Simulation summary

* fcc titanium: PBE average DOS within approximately ±0.2 eV of the Fermi level 1.735 states/eV per atom, ⟨vF⟩ 3.362 10⁵ m/s, VRH shear modulus G 36.66 GPa, E_VRH 98.69 GPa, c11 132.1 GPa, c12 94.33 GPa [experiment: Ti (P63/mmc): shear modulus 43.8 GPa (293 K), Young's modulus 116 GPa (ultrasonic pulse-echo)]
* Ti3IrSi4 in Pm, monoclinic, -0.5% equibiaxial strain in (001): r²SCAN average DOS within approximately ±0.2 eV of the Fermi level 0.496 states/eV per atom, energy relative to the unstrained structure 0.657 meV atom⁻¹, direction-averaged in-plane stress σip (positive for tension) -1.286 GPa
* B1 zirconium(III) nitride: r²SCAN average DOS within approximately ±0.2 eV of the Fermi level 0.324 states/eV per atom, ⟨vF⟩ 10.47 10⁵ m/s
* LaScNiO4 in I4mm, tetragonal, 2 GPa: PBEsol average DOS within approximately ±0.2 eV of the Fermi level 0.258 states/eV per atom, spin polarisation near the Fermi level -60.97 %, largest single-site spin moment (m_max) 0.298 μB
* rock-salt ScP in Fm-3m: PW91 average DOS within approximately ±0.2 eV of the Fermi level 0.127 states/eV per atom
* FePtNi in P3m1, trigonal, (0001) biaxial strain, ε∥ = +3%, ε⊥ = 0: PBEsol average DOS within approximately ±0.2 eV of the Fermi level 0.943 states/eV per atom, ⟨vF⟩ 3.697 10⁵ m/s, spin polarisation near the Fermi level -60.34 %, largest single-site spin moment (m_max) 2.897 μB, energy relative to the unstrained structure 34.21 meV atom⁻¹, direction-averaged in-plane stress σip (positive for tension) 14.06 GPa
* SiZrCN in P4/mmm: PBEsol average DOS within approximately ±0.2 eV of the Fermi level 0.165 states/eV per atom, ⟨vF⟩ 10.74 10⁵ m/s, VRH shear modulus G 157.1 GPa, E_VRH 380.4 GPa, c11 603.9 GPa, c12 89.25 GPa
* Zr2Fe in I4/mcm, +1.5% uniaxial strain along [100]: r²SCAN average DOS within approximately ±0.2 eV of the Fermi level 0.884 states/eV per atom, energy relative to the unstrained structure 0.965 meV atom⁻¹, uniaxial tensile stress (negative in compression) 1.042 GPa